compound & space group & case & theory & result & measured \\
\hline
open-framework Si (Si24) & Cmcm & - & PBEsol & lattice parameter a 3.824 Å; lattice parameter b 10.70 Å; c 12.65 Å; crystallographic density D$_x$ 2.163 g/cc; average nearest-neighbor distance 2.339 Å; avg. distance from Si to its 4 NNs 2.355 Å & a = 3.818, b = 10.692, c = 12.637 Å (powder X-ray diffraction, on the paper's own axes), density 2.163 g/cm³ (Si24) \\
TiVMoPt & F$\bar{4}$3m, #216 & - & r2SCAN & lattice parameter a 6.184 Å; crystallographic density D$_x$ 10.95 g/cc; average nearest-neighbor distance 2.678 Å; minimum nearest-neighbour distance 2.678 Å & - \\
GdCoC$_2$ & Cc, #9 & - & PBEsol & lattice parameter a 5.177 Å; lattice parameter b 5.181 Å; c 7.246 Å; crystallographic density D$_x$ 8.355 g/cc; average nearest-neighbor distance 1.816 Å; lattice angle β of the conventional cell 100.7 deg & - \\
Sc15Mo3N16F2 & P1 & far pair & r2SCAN & lattice parameter a 7.045 Å; lattice parameter b 7.075 Å; c 8.970 Å; shortest F–F distance 5.428 Å & - \\
MgMo$_2$Si$_2$ & P4/mbm, #127 & - & r2SCAN & lattice parameter a 6.607 Å; c 3.323 Å & - \\
TiSiO$_4$ & F$\bar{4}$3m, #216 & hafnium dopant on a titanium site, 12.5% Hf substitution & HSE06 & lattice parameter a 7.910 Å; mean dopant-site bond length (CN = 4) 1.913 Å; atomic volume change ΔΩ/Ω$_0$ 1.558 % & - \\
Ga$_4$GeSb$_2$Se & I$\bar{4}$2m, #121 & - & r2SCAN & lattice parameter a 5.946 Å; c 11.91 Å & - \\
CeS$_2$ & P4/nmm, #129 & iodine dopant on a sulfur site (8-fold site), 1 of 16 replaced & PBEsol & lattice parameter a 4.057 Å; c 7.609 Å; mean dopant-site bond length (CN = 8) 2.978 Å; atomic volume change ΔΩ/Ω$_0$ 3.613 % & - \\